r2SCAN run on AlPO4 [Imma] finished: electronic permittivity by r2SCAN = 2.98; vs observed: AlPO4 (P3221): electronic permittivity = 2.32 (in the basal plane, optical value quoted from Weber's handbook)